Computed values

According to DFT-r2SCAN, AlZrTe (space group P4/nmm, No. 129) has a magnetic moment of 0.0 Bohr magnetons per atom. At the DFT-r2SCAN level, PrNbRu₂ (space group P4/mmm, No. 123) shows a cell volume per atom of 19 Å3/atom. At the DFT-r2SCAN level, a (101̄0)-oriented HfTa₂ZnC₂ surface (space group P6₃/mmc, No. 194) shows a surface energy of 2.2 J m-2. At the DFT-r2SCAN level, a neutral N vacancy in AlB12C6N10 (space group Amm2) shows a net magnetic moment of the vacancy supercell relative to the pristine supercell of 0.79 μ_B. At the an optimally tuned hybrid (PBE-based) level, GeSe2 (space group P42/nmc) shows an optimally tuned short-range exact-exchange fraction of 29.7 % and a Wannier spread Ω of the orbital used for tuning of 2.26 Å². According to DFT-r2SCAN, HfGe (space group P6₃/mmc, No. 194) has a density ρ of 10.29 g/cm³, a ΔE vs. competing phases of 51 meV per atom, an atomization energy per atom of 5.76 eV per atom and a N(EF) of 0.25 per eV per atom. According to r2SCAN+rVV10, Cs₂LaSb₄O₁₂F (space group R3̄, No. 148) has a bulk modulus K of 46 GPa. According to G0W0 with spin-orbit coupling, Cs₃TeSe (space group P6̄, No. 174) has a computed energy gap of 3.0 eV. At the DFT-r2SCAN level, SrGeSF (space group R3̄m, No. 166) shows a shear modulus G of 28 GPa and an E-modulus of 72 GPa. According to DFT-r2SCAN, the (120) surface of Zr3Si (space group P42/n) has a surface energy of 1.9 J m-2. At the the study of doping limits (r2SCAN+rVV10, against HSE06's band edges) level, InGa₃Te₄ (space group Pm, No. 6) shows an E_pin(p-type) − E_VBM of -0.39 eV and an n-type Fermi-level pinning position below the conduction band edge of 0.12 eV. At the r2SCAN+rVV10 level, Nd₃SiTe₂ (space group Immm, No. 71) shows a formation energy of -1.5 eV per atom. According to r2SCAN+rVV10, Ba₃Zr₂S₇ (space group P2₁/m, No. 11) has a cell volume per atom of 26 Å3/atom. Experiment gives Ba3Zr2S7 (I4/mmm) a volume of 26.55 Å³/atom (295 K, diffraction). At the r2SCAN+U level, γ-FeO(OH) (space group Cmc2₁, No. 36) shows a cell volume per atom of 9 Å3/atom. As measured, it has a volume of 9.32 Å³/atom (diffraction). According to DFT-r2SCAN, a neutral Zr vacancy in Zr15Co13Bi15 (space group Imm2) (Zr-rich) has an E_f of 0.2 eV. According to DFT-r2SCAN, Be₃WO₄N₄F₄ (space group Pna2₁, No. 33) has a cell volume per atom of 13 Å3/atom.